Sc5SbS4 (space group No. 71)
functional: r2SCAN
density: 4.10 g/cm³
energy above competing phases: 81 meV/atom
cohesive energy: 5.30 eV/atom
states at Fermi level: 0.50 per eV per atom

GaGeSe3 (space group No. 162)
functional: DD-r²SCANH with spin-orbit coupling
calculated band gap: 1.43 eV

Ni3Zn (space group No. 194)
functional: r2SCAN
mean energy of a set of vacancies: 1.45 eV

Sr7Cu16MgO24 (space group Cm)
functional: r²SCAN+U
largest atomic moment: 0.60 μB
magnetisation: 0.00 T

Ca5Al6O14 (pentacalcium trialuminate) (space group No. 36)
functional: an estimate of Ce³⁺'s light (r²SCAN+U ΔSCF and a learned potential's force constants, scaled to measurement)
estimated energy of Ce³⁺'s 5d-4f emission: 3.11 eV

Pd6B (space group C2/c), (110) surface
functional: RPBE
surface energy: 1.21 J/m2

Zr3Ga2(101) (space group No. 127)
functional: r2SCAN
work function: 3.69 eV

Ba2InO3Cl (space group P4/nmm)
functional: r2SCAN
density: 5.80 g/cm³
energy above competing phases: -32 meV/atom
cohesive energy: 4.91 eV/atom

MgScAlO4 (space group No. 12)
functional: r²SCAN+rVV10
bulk modulus: 181 GPa
lab value: MgScAlO4 (rhombohedral YbFe2O4-type layered, R-3m): bulk modulus 143 GPa (300 K, high-pressure synchrotron powder XRD)

Li6Ni9(PO4)8 (space group P-1)
functional: r²SCAN+U
density: 3.83 g/cm³
energy above competing phases: 57 meV/atom

WO3 (tungsten(VI) oxide) (space group No. 62), W-site vanadium
functional: the study of a defect (r²SCAN, against HSE06's band edges)
defect's formation energy in mid-gap, under the growth that favours it: 1.17 eV

Ag2C3S3 (space group No. 2)
functional: r2SCAN
formation energy: 0.12 eV/atom

Ag2BeSiTe4 (space group No. 82)
functional: the study of doping limits (r²SCAN, against HSE06's band edges)
n-type doping limit below the conduction-band bottom: 0.96 eV
p-type doping limit above the valence-band top: -0.12 eV

Zr5Pb3Sn (space group No. 193)
functional: r2SCAN
volume: 23.1 Å³/atom

InAl2As3 (space group No. 9)
functional: r²SCAN+rVV10
volume: 24.3 Å³/atom

Sc3Cu4Ge4 (space group Immm)
functional: r2SCAN
volume: 15.7 Å³/atom

SrPt3Cu2 (space group No. 191)
functional: PBEsol
volume: 17.1 Å³/atom

Cs5Au6 (space group Cmmm)
functional: r2SCAN
volume: 38.1 Å³/atom

cubic GeTe (space group Fm-3m), (100) surface
functional: r²SCAN+rVV10
surface energy: 0.36 J/m2

GeVO4(100) (space group No. 109)
functional: r²SCAN+U
adsorption energy of NH3 on a metal or metalloid ion: -1.33 eV

BaPd2S4 (space group No. 11)
functional: r2SCAN
shear modulus: 12 GPa
Young's modulus: 33 GPa

ZnNiSi2O6 (space group No. 15)
functional: r²SCAN+U, with HSE06's ε∞
highest vibration at Γ, with the longitudinal shift: 1129 cm⁻¹

Gd3MgO(100) (space group No. 221)
functional: r²SCAN+rVV10
surface energy: 1.12 J/m2

MgBeSe2 (space group No. 122), V_Mg^{0} center
functional: r²SCAN+rVV10
change of the net moment by a vacancy: 0.00 μB

ScCoGa5 (space group P4/mmm), (112) surface, no spin
functional: r2SCAN
work function: 4.53 eV

FeNiSb4 (space group No. 10)
functional: r2SCAN
largest atomic moment: 1.44 μB
magnetisation: 0.00 T
size of the spin polarisation at Fermi level: 0.00 %
lead of parallel spins over the best other order: -14 meV per magnetic atom

SbB3O6 (space group No. 5)
functional: r²SCAN+rVV10
density: 3.89 g/cm³
energy above competing phases: -23 meV/atom
cohesive energy: 6.20 eV/atom

CuIn3P2Te2 (space group No. 42)
functional: derived from HSE06, and from the study of doping limits (r²SCAN, against HSE06's band edges)
span between the two doping limits: 0.39 eV

NiPdGe (space group No. 129)
functional: r2SCAN
shear modulus: 58 GPa
Young's modulus: 156 GPa

Zr5Te8 (space group No. 166)
functional: r²SCAN+rVV10
volume: 29.0 Å³/atom

Co13Ni2(001) (space group No. 2)
functional: r2SCAN
remark: on (001), O next to Co, H to Co and Ni
barrier to splitting adsorbed H2O in r2SCAN: 0.78 eV
barrier to splitting gaseous H2O in r2SCAN: 0.28 eV
energy of H2O's fragments side by side in r2SCAN: -0.97 eV
transition-state energy for splitting H2O in r2SCAN: 0.283 eV

CaBe7Sn8Sb16 (space group No. 82)
functional: HSEsol
calculated band gap: 0.60 eV